{"compound": "AlRh", "space_group": "P63/mmc", "method": "PBEsol", "density [g/cm³]": 7.837, "mean distance to the nearest neighbour [Å]": 2.560, "lattice constant a [Å]": 2.844, "lattice constant c [Å]": 7.857, "mean distance from the Rh site to its 12 nearest neighbours [Å]": 2.702, "experimental value": "AlRh (Pm-3m): density 8.1 g/cm³ (X-ray)"}
{"compound": "rock salt CsF", "space_group": "Fm-3m", "method": "PBEsol", "elastic constant C44 [GPa]": 7.68, "Poisson's ratio (Hill average)": 0.316, "longitudinal speed of sound in a polycrystal [km/s]": 2.918, "transverse speed of sound in a polycrystal [km/s]": 1.515, "elastic Debye temperature [K]": 169.4, "experimental value": "C44 7.03 GPa (NaCl structure), Poisson's ratio 0.323 (NaCl structure, polycrystal, 298 K, Voigt-Reuss-Hill average of single-crystal constants, from single-crystal elastic constants), Debye temperature 245 K"}
{"compound": "Be", "space_group": "P63/mmc", "method": "optB88-vdW", "resistivity times mean free path, ρλ (along c) [10⁻¹⁶ Ω m²]": 25.74}
{"compound": "BrK", "space_group": "Fm-3m", "system": "lattice fixed to that of RbBr", "method": "PBEsol", "calculated band gap [eV]": 4.03, "experimental value": "unstrained BrK (Fm-3m): band gap 7.3 eV (300 K)"}
{"compound": "In2Pt", "space_group": "Fm-3m", "method": "PBE+SOC", "volume [Å³/atom]": 22.6, "experimental value": "volume 21.48 Å³/atom (diffraction)"}
{"compound": "BrKO3", "space_group": "R3m", "method": "PET-OMAD-S (machine-learned potential)", "remark": "without LO-TO splitting", "highest zone-center phonon [cm-1]": 765}
{"compound": "AlHfCN", "space_group": "R3m", "method": "LDA (VWN)", "density of states within about 0.2 eV of the Fermi level [states/eV per atom]": 0.047}
{"compound": "GaAl2BN4", "space_group": "I-42m", "method": "AM05", "electron effective mass [m_e]": 0.38}
{"compound": "hexagonal CdTe", "method": "PBEsol", "elastic constant C33 [GPa]": 71.53, "elastic constant C44 [GPa]": 11.80, "Poisson's ratio (Hill average)": 0.352, "longitudinal speed of sound in a polycrystal [km/s]": 3.219, "transverse speed of sound in a polycrystal [km/s]": 1.540, "elastic Debye temperature [K]": 158.8, "experimental value": "CdTe (F-43m): longitudinal speed of sound 3.08 km/s; CdTe (sphalerite, F-43m): Debye temperature 164 K (0 K); CdTe (zincblende, F-43m): Poisson's ratio 0.41, transverse speed of sound 1.7 km/s (300 K)"}
{"compound": "AlGaN2", "space_group": "P3m1", "system": "lattice fixed to that of InAlN2", "method": "PBE", "calculated band gap [eV]": 1.70}
{"compound": "delafossite CuScO2", "space_group": "R-3m", "method": "PET-OMat-S (machine-learned potential)", "elastic constant C44 [GPa]": 20.00, "Poisson's ratio (Hill average)": 0.349, "longitudinal speed of sound in a polycrystal [km/s]": 6.662, "transverse speed of sound in a polycrystal [km/s]": 3.212, "elastic Debye temperature [K]": 456.4}
{"compound": "LuBr2", "space_group": "Fm-3m", "method": "PET-OMat-S (machine-learned potential)", "remark": "without LO-TO splitting", "highest zone-center phonon [cm-1]": 137}